Calculated properties

- Cd2Be3Te5 (I-4m2): HSE12s calculated min. direct gap 2.524 eV
- HfNAt (Pmmn): DFT-LDA calculated min. direct gap 0.882 eV
- Zn2In2S5 (R3m), (11-20) in-plane biaxial strain of -2.25%, no out-of-plane cell relaxation: DFT-LDA calculated min. direct gap 0.416 eV; vs lab value: unstrained Zn2In2S5 (IIIa, R3m): band gap 2.7 eV (300 K, direct, E perpendicular to c, absorption)
- AgCd2GaS4 (Pmn21), -1.2% uniaxial strain along [001]: PBEsol+D3(BJ) calculated min. direct gap 1.181 eV; vs lab value: unstrained AgCd2GaS4 (orthorhombic, Pmn21): optical gap 2.15 eV (300 K)
- zirconium(IV) sulfide (P63mc): r2SCAN+rVV10 calculated min. direct gap 1.834 eV
- La2CdPtO6 (R-3), [1-100] axis strained uniaxially by +1.2%: HSE06 hybrid DFT calculated min. direct gap 3.430 eV, E_strain 0.744 meV atom⁻¹, σ_uniaxial (tensile > 0) 1.541 GPa
- Rb2InGaAs2O (Cm), under 2 GPa: DD-RSH-CAM calculated min. direct gap 2.052 eV
- bismuth sulfide bromide (Pnma), fixed BiSI cell: PBE0@PBE calculated min. direct gap 3.481 eV; vs lab value: BiSBr (Pnma): smallest direct gap 2.25 eV (nanostructure, optical absorption)
- yttrium oxybromide (P4/nmm): DFT-LDA calculated min. direct gap 4.293 eV
- lanthanum oxytelluride (I4/mmm): DFT (PBEsol) calculated min. direct gap 2.112 eV
- tetragonal STO, biaxial ε_∥ = -3%, (001) plane: PBEsol0 calculated min. direct gap 4.341 eV; vs lab value: unstrained SrTiO3 (perovskite, I4/mcm): band gap 3.26 eV (single crystal, 3 K, optical absorption)
- C14H14N4O4 (P-1), under 2 GPa: HSE06+D3(BJ) calculated min. direct gap 3.136 eV
- cesium hexafluoroplatinate(IV) (P-3m1): GW (G0W0 from PBE) calculated min. direct gap 6.457 eV
- InGeTe3 (P-31m): r2SCAN+rVV10 calculated min. direct gap 0.963 eV
- PbMg2Cl6 (P-31m), +1.12% shear strain between [1-100] and [11-20]: DFT (PBEsol) calculated min. direct gap 4.126 eV
- MgGa2GeO6 (R3), on the lattice of MgGa2SnO6: HSE06 hybrid DFT calculated min. direct gap 4.259 eV, optical transition energy (median) 11.26 eV
- bismuth(III) oxide (P31c), (0001) in-plane biaxial strain of -3.6%, no out-of-plane cell relaxation: DSH calculated min. direct gap 2.357 eV; vs lab value: unstrained Bi2O3 (β, tetragonal, P-421c): band gap 2.58 eV
- Sb4N6Se (Pnnm): TASK calculated min. direct gap 1.001 eV
- YAgSe2 (P-421m): TASK calculated min. direct gap 1.958 eV
- boron nitride (F-43m), +3.6% [110]/[001] shear strain: HSE06 hybrid DFT calculated min. direct gap 9.936 eV, optical transition energy (median) 14.38 eV, E_strain 11.35 meV atom⁻¹, shearing stress (τ) 17.36 GPa; vs lab value: BN (hexagonal (layered), P63/mmc): smallest direct gap 6.42 eV (film, 300 K, photocurrent excitation spectroscopy)
- Ag2ZnSnSTe3 (Cm): HSE06 hybrid DFT calculated min. direct gap 0.456 eV
- C14H8Se2 (P21/c), under 6 GPa: r2SCAN+rVV10+SOC calculated min. direct gap 2.267 eV
- Ga2AlB3N6 (P-62m): HSE06+D3 calculated min. direct gap 3.332 eV
- Hf3TiS4Se4 (P-3m1), (0001) in-plane biaxial strain of +1.5%, no out-of-plane cell relaxation: HSE06+D3(BJ) calculated min. direct gap 0.889 eV
- hafnia, two-dimensional (2D) nanosheet: HSE06@PBE calculated min. direct gap 7.069 eV
- HgMoF6 (P63/mmc): HSEsol calculated min. direct gap 0.898 eV
- BaSrCoVO6 (F-43m): DFT (PBEsol) calculated min. direct gap 0.217 eV
- SiCl3 (R-3), (0001) in-plane biaxial strain of -2.4%, no out-of-plane cell relaxation: HSE06+D3 calculated min. direct gap 6.564 eV, harmonic mean of the directional hole effective masses 2.573 m_0, E_strain 2.015 meV atom⁻¹, average in-plane stress (tensile positive) -0.387 GPa
- CdI2 (R-3m): DFT-LDA calculated min. direct gap 2.027 eV; vs lab value: CdI2 (P63mc): smallest direct gap 3.8 eV (at an unstated temperature, by optical reflectivity, on a single crystal)
- chalcopyrite magnesium germanium arsenide, under 0.5 GPa: B1WC calculated min. direct gap 1.666 eV
- C3Se8 (P-1), at 1 GPa: HISS calculated min. direct gap 2.301 eV, harmonic mean of the directional hole effective masses 0.864 m_0
- C6F8O4 (P-1), at 3 GPa: HSE06+D3 calculated min. direct gap 4.616 eV